Simulation summary

| compound | space group | functional | result | lab value |
|---|---|---|---|---|
| hexagonal WCoGe | #189 | SevenNet-0 (machine-learned potential) | elastic constant C44 60.89 GPa; Poisson's ratio (Hill average) 0.410; longitudinal speed of sound in a polycrystal 4.854 km/s; transverse speed of sound in a polycrystal 1.893 km/s; elastic Debye temperature 268.0 K | - |
| tetragonal YAlN2 | #115 | MACE-MPA-0+D3(BJ) (machine-learned potential) | elastic constant C44 21.79 GPa; Poisson's ratio (Hill average) 0.409; longitudinal speed of sound in a polycrystal 6.245 km/s; transverse speed of sound in a polycrystal 2.446 km/s; elastic Debye temperature 343.4 K | - |
| hexagonal Ni7Al2Ge2 | #187 | PET-OMat-S (machine-learned potential) | elastic constant C44 40.39 GPa | - |
| rhombohedral KVS2 | #160 | SevenNet-0 (machine-learned potential) | elastic constant C44 24.59 GPa; Poisson's ratio (Hill average) 0.309; longitudinal speed of sound in a polycrystal 5.128 km/s; transverse speed of sound in a polycrystal 2.698 km/s; elastic Debye temperature 326.4 K | - |
| CsCl-type TlBr | Pm-3m | DFT (PBEsol) | elastic constant C44 10.48 GPa; Poisson's ratio (Hill average) 0.321; longitudinal speed of sound in a polycrystal 2.314 km/s; transverse speed of sound in a polycrystal 1.189 km/s; elastic Debye temperature 127.8 K | C44 7.57 GPa (cubic, single crystal, 298 K), Poisson's ratio 0.32, longitudinal speed of sound 2.139 km/s (CsCl type, single crystal, 300 K, Hill average of single-crystal constants, ultrasonic pulse), transverse speed of sound 1.096 km/s (CsCl type, single crystal, 298 K, Hill average of single-crystal constants, ultrasonic pulse), Debye temperature 114 K (from elastic constants) |
| tetragonal Ni3Ag4 | #139 | MACE-MPA-0 (machine-learned potential) | elastic constant C44 57.40 GPa; Poisson's ratio (Hill average) 0.334; longitudinal speed of sound in a polycrystal 4.106 km/s; transverse speed of sound in a polycrystal 2.049 km/s; elastic Debye temperature 277.6 K | - |
| L12 Mg3Sn | - | DFT (LDA) | elastic constant C44 27.98 GPa; Poisson's ratio (Hill average) 0.262; longitudinal speed of sound in a polycrystal 4.968 km/s; transverse speed of sound in a polycrystal 2.822 km/s; elastic Debye temperature 336.4 K | - |
| Sr2ZrSnO6 | P4/m | MACE-MPA-0+D3(BJ) (machine-learned potential) | elastic constant C44 83.63 GPa | - |
| rhombohedral Cs4GaNbBr12 | #166 | SevenNet-l3i5 (machine-learned potential) | elastic constant C44 2.44 GPa; Poisson's ratio (Hill average) 0.305; longitudinal speed of sound in a polycrystal 1.703 km/s; transverse speed of sound in a polycrystal 0.902 km/s; elastic Debye temperature 87.72 K | - |
| Sn2GeAl5 | P3m1 | PET-MAD-S 1.6 (machine-learned potential) | elastic constant C44 9.72 GPa; Poisson's ratio (Hill average) 0.389; longitudinal speed of sound in a polycrystal 4.222 km/s; transverse speed of sound in a polycrystal 1.802 km/s; elastic Debye temperature 215.2 K | - |
| wurtzite MgO | #186 | rigid-ion Morse (force field) | elastic constant C44 40.75 GPa; Poisson's ratio (Hill average) 0.387; longitudinal speed of sound in a polycrystal 7.415 km/s; transverse speed of sound in a polycrystal 3.179 km/s; elastic Debye temperature 466.4 K | MgO (Fm-3m): Poisson's ratio 0.18 (298 K), longitudinal speed of sound 9.771 km/s (polycrystal, 99.95% dense, 295 K, ultrasonic interferometry), transverse speed of sound 6.05 km/s (298 K), Debye temperature 946 K (limit as T approaches 0 K) |
| CrMoC2 | R-3m | SevenNet-l3i5 (machine-learned potential) | elastic constant C44 136.6 GPa; Poisson's ratio (Hill average) 0.367; longitudinal speed of sound in a polycrystal 7.762 km/s; transverse speed of sound in a polycrystal 3.557 km/s; elastic Debye temperature 562.1 K | - |